Simulation summary

With r2SCAN+rVV10, we obtain for PrBr3 in P63/m a formation energy of -2.19 eV/atom. Measurements on it find a formation enthalpy of -225 kcal/mol (298 K). Calculations on Sr3In2O6 in I4/mmm with r2SCAN yield a formation energy of -2.43 eV/atom. With r2SCAN, we obtain for melilite-type La2Be2GeO7 a formation energy of -3.10 eV/atom. With r2SCAN, we obtain for KSmF4 in Pnma a formation energy of -4.03 eV/atom. With r2SCAN+U, we obtain for BaNi(SeO4)2 in R-3 a formation energy of -1.46 eV/atom. Calculations on YbAu2Si2 in I4/mmm with r2SCAN yield a formation energy of -0.55 eV/atom. Calculations on LaPtSbO6 in P312 with r2SCAN yield a formation energy of -1.96 eV/atom. With r2SCAN+U, we obtain for Ag2MnF6 in P-3 a formation energy of -2.01 eV/atom. With r2SCAN+rVV10, we obtain for Sr2GeTe2S2 in P21/m a formation energy of -1.43 eV/atom. With r2SCAN+rVV10, we obtain for BaV2F12 in C2 a formation energy of -3.27 eV/atom. Calculations on NdRuAsO in P4/nmm with r2SCAN yield a formation energy of -2.02 eV/atom. With r2SCAN+rVV10, we obtain for InSb2S4Cl in C2/m a formation energy of -0.62 eV/atom. With r2SCAN, we obtain for CaCd2As2 in P-3m1 a formation energy of -0.75 eV/atom. Calculations on HfZrO4 in I41/a with r2SCAN yield a formation energy of -3.73 eV/atom. With r2SCAN, we obtain for NaVO2F2 in P21 a formation energy of -2.82 eV/atom. With r2SCAN+U, we obtain for In2Cr3O8 in C2/m a formation energy of -2.11 eV/atom. With r2SCAN, we obtain for Ag3AsO4 in C2/c a formation energy of -0.76 eV/atom. Measurements on Ag3AsO4 (cubic, P-43n) find a formation enthalpy of -634 kJ/mol (298 K). With r2SCAN, we obtain for AgCr4SnSe8 in F-43m a formation energy of -0.70 eV/atom. With r2SCAN+rVV10, we obtain for Ag3VSeS3 in R3m a formation energy of -0.40 eV/atom. Calculations on Be(H2PO2)2 in P41212 with r2SCAN+rVV10 yield a formation energy of -1.47 eV/atom. Calculations on MgPdTeO6 in P-31c with r2SCAN yield a formation energy of -1.34 eV/atom. With r2SCAN, we obtain for Ca3IrN3 in Cmcm a formation energy of -0.83 eV/atom. Calculations on LiCaN in Pnma with r2SCAN yield a formation energy of -0.78 eV/atom. In experiments on it, the formation enthalpy is -217 kJ/mol (powder, high-temperature oxide melt drop solution calorimetry). Calculations on Cs2Au2TiTe4 in C222 with r2SCAN+rVV10 yield a formation energy of -0.83 eV/atom.